Simulation summary

Within r2SCAN+rVV10, CdZn2(CN2)3 in F222 is found to have a mean refractive index change per unit pressure of 7.62 10⁻³ per GPa, a maximum M2 (longitudinal acoustic mode) of 4.14 10⁻¹⁵ s³/kg and a highest value of the Brillouin figure n⁷p²/(ρv) of 226.6 10⁻⁹ m² s/kg.
ScTaB4 in P6/mmm was studied in G0W0@r2SCAN, where its hot-electron lifetime at 2 eV (G0W0) equals 19.7 fs, its G0W0 electron inelastic mean free path at 2 eV equals 12.0 nm, its G0W0 electron inelastic mean free path at 5 eV equals 1.5 nm, its G0W0 quasiparticle lifetime of holes 2 eV below the Fermi level equals 19.1 fs and its inelastic scattering length of holes at 2 eV in the G0W0 approximation equals 11.2 nm.
AlS in P2/m was studied in HSE, where its calculated Eg (direct) equals 2.60 eV.
B3 MgS was studied in r2SCAN, at 300 K with vibrations, where its mean atomic volume at T = 300 K (r²SCAN, lattice vibrations included) equals 22.87 A^3/atom. In experiments on MgS (Fm-3m), the volume is 17.61 Å³/atom (diffraction).